Computed values

When Ba₄Pt (P2/m) is calculated with r²SCAN+rVV10, the magnetic moment is 0.1 Bohr magnetons per atom.

When MnAg3Au4 (I4/mmm) is calculated with DFT-r2SCAN, the cell volume per atom is 17 Å3/atom.

We ran DFT-r2SCAN on TiNi₂Ga₅ (I4/mmm) and found that its reflectivity for light of wavelength 450 nm is 57 %, its reflectivity for light of wavelength 550 nm is 57 %, its reflectivity for light of wavelength 633 nm is 56 % and its reflectivity for light of wavelength 650 nm is 56 %.

We ran r²SCAN+U on CoTiO₃ (R-3) and found that its first-order pressure coefficient of the electronic gap is -10.5 meV/GPa, its calculated ∂E_g/∂(ln V) is 2.01 eV, its calculated a_V (lowest direct gap) is 1.95 eV, its normalized volume derivative of the magnetic moment, (V/M)(dM/dV) is 0.04 and its K is 191 GPa.

We ran r²SCAN + SOC on C₁₀H₁₅ClN₄O₂S (P-1) and found that its SOC-induced valence-band spin splitting is 0.00 meV, its α (VB spin splitting) is 0.00 eV Å, its CB spin splitting is 0.00 meV and its spin-splitting parameter α of the conduction band is 0.00 eV Å.

We ran r²SCAN+rVV10 on antifluorite K2ReBr6 (Fm-3m) and found that its enthalpy of formation is -1.2 eV/atom. In experiments on it, the formation enthalpy is -1036 kJ/mol (solution thermochemistry).

When RhPd₈Zn₂ (C2/m) is calculated with DFT-r2SCAN, the 4d orbital population per Rh atom (occupied states) is 8.4, the E_F-referenced center of mass of the occupied Rh 4d partial DOS is -2.25 eV, the 4d orbital population per Pd atom (occupied states) is 9.4, the E_F-referenced center of mass of the occupied Pd 4d partial DOS is -2.66 eV, the 3d orbital population per Zn atom (occupied states) is 10 and the E_F-referenced center of mass of the occupied Zn 3d partial DOS is -6.95 eV.

When MnHf4(PO4)6 (R-3) is calculated with r²SCAN+U, the Pugh ratio (K/G) is 2.11, the longitudinal sound velocity v_L is 6.17 km s⁻¹, the transverse elastic wave velocity v_t is 3.33 km s⁻¹, the mean sound velocity v_m is 3.71 km s⁻¹, the T_D is 458 K and the minimum lattice contribution to the thermal conductivity is 1.2 W/m-K.

When rocksalt HoBi is calculated with r²SCAN+rVV10, the DOS at the Fermi level is 0.12 per eV per atom.

When Y₄Rh₃Ag (P4/mmm) is calculated with DFT-r2SCAN, the energy width ΔE of the hyperbolic window is 0.00 eV and the average interband contribution to Im(ε) in the 800–2500 nm range is 31.

When Ag₂InAlSe₄ (I-4) is calculated with r²SCAN+rVV10, the in-plane (ab) electron effective mass is 0.14 mₑ and the m_e* along c is 0.13 mₑ.

We ran DFT-r2SCAN on PbRuF₅ (C2/c) and found that its energy offset ΔE to the next same-spin valence band is 0.24 eV.